{"compound": "beta′-molybdenum(VI) oxide", "method": "DD-RSH-CAM", "theoretical widest DOS gap near the Fermi level EF [eV]": 3.168, "theoretical electronic gap between occupied and empty levels [eV]": 3.168, "measured": "MoO3 (orthorhombic layered, Pnma): band gap = 3.0 eV"}
{"compound": "In7P3As4", "space_group": "Imm2", "system": "neutral As self-interstitial (As_i), supercell of 28 atoms", "method": "r2SCAN", "theoretical widest DOS gap near the Fermi level EF [eV]": 0.238, "theoretical electronic gap between occupied and empty levels [eV]": 0.000}
{"compound": "BaMg2P2O8", "space_group": "R-3", "system": "As substituting for P, 12.5% As", "method": "GW (G0W0 from HSE06)", "theoretical widest DOS gap near the Fermi level EF [eV]": 8.621, "theoretical electronic gap between occupied and empty levels [eV]": 8.621}
{"compound": "Cd3HgZn2Te6", "space_group": "P1", "system": "Br substituting for Te (site 6 of 6), 1 in 18", "method": "HSE06", "theoretical widest DOS gap near the Fermi level EF [eV]": 1.268, "theoretical electronic gap between occupied and empty levels [eV]": 0.000}
{"compound": "Mo4S7Te", "space_group": "P3m1", "method": "HSE06+D3(BJ)", "theoretical widest DOS gap near the Fermi level EF [eV]": 0.533, "theoretical electronic gap between occupied and empty levels [eV]": 0.533}
{"compound": "Cd3Zn5S5Se3", "space_group": "Pm", "system": "substitutional Bi on the Zn site (BiZn) (site 3 of 5), 1/10 substitution", "method": "r2SCAN+D3(BJ)-ATM", "theoretical widest DOS gap near the Fermi level EF [eV]": 0.939, "theoretical electronic gap between occupied and empty levels [eV]": 0.099}
{"compound": "As2S2Se", "system": "substitutional Pb on the As site (PbAs) (site 2 of 2) in a sheet, 1/8 substitution", "method": "HSE06", "theoretical widest DOS gap near the Fermi level EF [eV]": 2.785, "theoretical electronic gap between occupied and empty levels [eV]": 0.000}
{"compound": "ST12 germanium", "system": "substitutional W (WGe) (site 1 of 2), 1/48 substitution", "method": "GW (G0W0 from r2SCAN)", "theoretical widest DOS gap near the Fermi level EF [eV]": 0.451, "theoretical electronic gap between occupied and empty levels [eV]": 0.451}